Computed values

RS-DDH gives Au2ZnSiS4 in I-42m a calculated band-gap energy of 1.3 eV.
DFT-HSE06 predicts that Ti<sub>2</sub>AuC MAX phase has a cell volume per atom of 14 Å3/atom.
DFT-r2SCAN gives TiGeO4 in I41/a a mass density of 5.395 g/cm3, an average nearest-neighbour interatomic distance of 1.806 Å, a lattice constant a of 4.692 Å, a c-axis lattice parameter of 10.32 Å and an average of the 8 shortest interatomic distances from the Ti site of 2.108 Å.
DFT-HSE06 predicts that rhombohedral K<sub>2</sub>BaSrI<sub>6</sub> in R3 (-1% biaxial strain in the (0001) plane) has a calculated band-gap energy of 5.2 eV.
MS-B86bl gives cubic Mn<sub>2</sub>FeZn in F-43m (remark: doubtful: it includes the strain energy of another functional's geometry) a heat of formation of 0.2 eV/atom.
PET-OMat-S (machine-learned potential) gives tetragonal Mg<sub>3</sub>BN<sub>3</sub> in P4/mmm (-1.2% uniaxial strain along [001]) a cell volume per atom of 11 Å3/atom. In experiments on unstrained Mg3BN3 (P63/mmc), the volume is 12.46 Å³/atom (diffraction).
r2SCAN+D3(BJ) predicts that monoclinic SiP in C2/m has a cell volume per atom of 20 Å3/atom. As measured, SiP (Cmc21) has a volume of 20.64 Å³/atom (293 K, diffraction).
DFT-PBEsol gives tetragonal Cs<sub>4</sub>In<sub>4</sub>PoTe<sub>3</sub> in I4mm a cell volume per atom of 42 Å3/atom.
PET-OMat-S (machine-learned potential) gives GaAl2N3 in I-4m2 (+1.6% uniaxial strain along [100]) an orientation-averaged phonon thermal conductivity at 300 K of 103.8 W/m·K, a lattice thermal conductivity κ<sub>⊥</sub> (normal to c) at 300 K of 121.7 W/m·K and an average κ<sub>L</sub> at 300 K (isotopically pure) of 108.3 W/m·K.
DD-r2SCANH predicts that SiGe in P21 (-2% uniaxial strain along [100]) has a calculated lowest direct band-gap energy E<sub>dir</sub> of 1.307 eV.
DFT-r2SCAN predicts that MgPbSn2Te4 in P2/m (+4.5% biaxial strain in the (001) plane, other dimensions held) has an average nearest-neighbour interatomic distance of 3.209 Å, a minimum distance from Pb to its nearest neighbors of 3.285 Å and a maximum distance from Pb to its first-shell neighbors of 3.294 Å.
r2SCAN+rVV10 gives hexagonal Pt<sub>2</sub>Te in P6<sub>3</sub>/mmc a density of states within about 0.2 eV of the Fermi energy of 0.447 states/eV per atom.
DFT-r2SCAN gives CsRbK2Au2Sb2 in Pm (-1% biaxial strain in the (001) plane) a lowest zone-centre optic mode frequency (negative when imaginary) of 33.96 cm⁻¹.
DFT (LDA) predicts that RuScK2O6 in Fm-3m (on the lattice of K2LaRuO6) has a density of states within about 0.2 eV of the Fermi energy of 0.456 states/eV per atom.
DFT-HSE06 gives trigonal Ga<sub>5</sub>AlP<sub>3</sub>As<sub>3</sub> in P3m1 a calculated lowest direct band-gap energy E<sub>dir</sub> of 1.778 eV.
DFT-r2SCAN predicts that orthorhombic Sb<sub>3</sub>Ga<sub>2</sub>PAs<sub>4</sub> in Imm2 has a density of states within about 0.2 eV of the Fermi energy of 0.279 states/eV per atom.
DFT-r2SCAN predicts that rhombohedral ordered Sc<sub>0.5</sub>Al<sub>0.5</sub>N in R-3m (+2% biaxial strain in the (0001) plane) has a lattice constant a of 3.093 Å, a c-axis lattice parameter of 29.50 Å, a mass density of 4.075 g/cm3, an average nearest-neighbour interatomic distance of 2.152 Å, a minimum distance from Al to its nearest neighbors of 2.107 Å and a maximum distance from Al to its first-shell neighbors of 2.127 Å.
DFT-r2SCAN gives trigonal Ni<sub>2</sub>Pt in P-3m1 a cell volume per atom of 13 Å3/atom.
PET-MAD-S 1.6 (machine-learned potential) predicts that tetragonal BaSrMoWO<sub>8</sub> in I-4m2 has a single-crystal elastic constant C44 of 17.44 GPa, an ω<sub>max</sub>(Γ) of the simulation cell of 929.0 cm⁻¹, an energy of mixing ΔE<sub>mix</sub> (reference states: BaSrMo<sub>2</sub>O<sub>8</sub> and BaSrW<sub>2</sub>O<sub>8</sub>, both in space group I-4m2) of -0.088 meV atom⁻¹, a Voigt-Reuss-Hill Poisson ratio ν<sub>VRH</sub> of 0.342, a polycrystalline longitudinal sound velocity of 4.336 km s⁻¹ and a v<sub>t</sub> (polycrystal) of 2.125 km s⁻¹.
DFT-HSE06 predicts that cubic MgY<sub>3</sub>N in Pm-3m (-1.5% biaxial strain in the (001) plane) (remark: doubtful: the average over energy may be far from the value at the Fermi level itself, and can even change the other way) has a density of states within about 0.2 eV of the Fermi energy of 0.816 states/eV per atom.
DFT-PBEsol gives LiAu2SbS4 in I-4 a lowest zone-centre optic mode frequency (negative when imaginary) of -31.70 cm⁻¹.
DFT-r2SCAN predicts that orthorhombic NbV<sub>3</sub>Ni<sub>8</sub> in Immm (+0.5% biaxial strain in the (001) plane) has a density of states within about 0.4 eV of the Fermi energy of 0.656 states/eV per atom, a strain energy per atom of 0.851 meV atom⁻¹ and an avg. in-plane stress (+ = tension) of 2.270 GPa.
PET-OMat-S+D3(BJ) (machine-learned potential) predicts that orthorhombic YGaTe<sub>3</sub> in Cmc2<sub>1</sub> has a cell volume per atom of 33 Å3/atom.
rVV10 predicts that orthorhombic WReTeSe<sub>3</sub> in Pmn2<sub>1</sub> has a density of states within about 0.4 eV of the Fermi energy of 0.415 states/eV per atom, a G<sub>VRH</sub> of 25.59 GPa, a Young's modulus (Voigt–Reuss–Hill average) of 64.22 GPa, an ω<sub>max</sub>(Γ) of the simulation cell of 252.6 cm⁻¹ and a Voigt-Reuss-Hill Poisson ratio ν<sub>VRH</sub> of 0.255.
GFN1-xTB (tight binding) predicts that MoWNb2S4Se4 in Pmm2 (remark: doubtful: it relaxed to a cell whose proportions differ from the given one's by over 8%) has a density of states within about 0.4 eV of the Fermi energy of 0.626 states/eV per atom, an ω<sub>max</sub>(Γ) of the simulation cell of 344.7 cm⁻¹ and an energy of mixing ΔE<sub>mix</sub> (reference states: MoNbS<sub>2</sub>Se<sub>2</sub> and WNbS<sub>2</sub>Se<sub>2</sub>, both in space group P-6m2) of -0.864 meV atom⁻¹.
DFT-HSE06 gives rhombohedral LiScPb<sub>2</sub>O<sub>6</sub> in R3 (+1.6% uniaxial strain along [11-20]) a calculated lowest direct band-gap energy E<sub>dir</sub> of 2.248 eV.
MACE-MPA-0 (machine-learned potential) gives Ti3VC2 in R-3m (remark: without LO-TO splitting) a highest phonon wavenumber at q = 0 (without LO–TO splitting) of 632 cm⁻¹.
SevenNet-0 (machine-learned potential) predicts that Pt3Se8 in R-3 has a G<sub>VRH</sub> of 11.18 GPa, a Young's modulus (Voigt–Reuss–Hill average) of 31.02 GPa, a single-crystal elastic constant C11 of 56.56 GPa, a single-crystal elastic constant C12 of 35.39 GPa, a single-crystal elastic constant C13 of 42.73 GPa and a single-crystal elastic constant C33 of 61.94 GPa.
LDA+U predicts that MnO in Cmc21 (-3% biaxial strain in the (001) plane, other dimensions held) has a magnetic moment per atom of 0.0 Bohr magnetons per atom.
PET-OMat-S (machine-learned potential) predicts that monoclinic ordered Sn<sub>0.375</sub>Ge<sub>0.25</sub>Si<sub>0.375</sub> in Cm has a polycrystalline longitudinal sound velocity of 4.729 km s⁻¹, a v<sub>t</sub> (polycrystal) of 2.821 km s⁻¹ and an elastic Debye temperature θ<sub>D</sub> of 310.5 K.
PBEsol+D3 gives trigonal GaBAs<sub>2</sub> in P3m1 (-1.2% biaxial strain in the (0001) plane) a calculated band-gap energy of 0.0 eV.
DFT-PBEsol predicts that cubic Co<sub>4</sub>Ti<sub>3</sub>Fe in Im-3m has a cell volume per atom of 12 Å3/atom.